DFT results

Crystal; Space group; measured; Method; Result
NiCo2FeSe4; I-42m; -; DFT (r2SCAN); energy of formation -0.29 eV/atom
Cu(OH)F; P21/c; -; DFT (r2SCAN); energy of formation -1.31 eV/atom
beta-ZrNCl; -; band gap 2.5 eV; hybrid DFT (HSE06); computed band gap 2.72 eV
PbPoS3; Pnma; -; r²SCAN+rVV10; "energy given off on taking up O2 4.09 eV per molecule; mass that the first step takes up as O2 12.5 %"
EuF3; P63/m; EuF3 (Pnma): volume 12.74 Å³/atom (diffraction); DFT (r2SCAN); volume 14.4 Å³/atom
Ca2NbN2; R3m; -; r²SCAN+rVV10; net moment 0.00 μB/atom
TaCo; Pm-3m; -; DFT (r2SCAN); volume 14.5 Å³/atom
Ag17Te2; P-1; -; r²SCAN+rVV10; volume 19.5 Å³/atom
romarchite (SnO); -; smallest direct gap 2.27 eV; hybrid DFT (HSE06); computed least direct gap 2.58 eV
Th5Sn3; P63/mcm; volume 30.53 Å³/atom (diffraction); DFT (r2SCAN); volume 31.3 Å³/atom
AgBi2; I4/mcm; -; DFT (r2SCAN); "density 10.95 g/cm³; energy above competing phases 170 meV/atom; cohesive energy 2.31 eV/atom; states at Fermi level 0.39 per eV per atom"
NaCrBr3; P21/c; -; r²SCAN+rVV10; energy of formation -1.28 eV/atom
Li2EuAs2; I4/mmm; -; DFT (r2SCAN); energy of formation -1.00 eV/atom
LiLuO2; R-3m; -; r²SCAN+rVV10; "density 7.83 g/cm³; energy above competing phases 72 meV/atom; cohesive energy 6.13 eV/atom"
Cr3C2; Pnma; -; DFT (r2SCAN); "largest atomic moment 1.64 μB; magnetisation 0.00 T; size of the spin polarisation at Fermi level 0.0 %; lead of parallel spins over the best other order -50 meV per magnetic atom"
LuTa2B6; P6/mmm; -; DFT (r2SCAN); net moment 0.00 μB/atom
Ag2NiF6; I-4; -; r²SCAN+U; energy of formation -1.56 eV/atom
Sr2ZnWO6; C2/m; -; DFT (r2SCAN); electronic permittivity by r2SCAN 4.38
Ca6MgPt3; P63mc; -; DFT (PBE); net moment 0.00 μB/atom
KAuSe2; P4/mbm; -; DFT (PBE); computed least direct gap 1.14 eV
CsIrF6; R-3; -; DFT (r2SCAN); net moment 0.00 μB/atom
EuTa4N5; P63/mmc; -; DFT (r2SCAN); "shear modulus 204 GPa; Young's modulus 496 GPa"
HP2O2F3; P-1; -; r²SCAN+D3; volume 13.8 Å³/atom
Pb2HfTiO6; P4mm; -; hybrid DFT (HSE06); volume 13.6 Å³/atom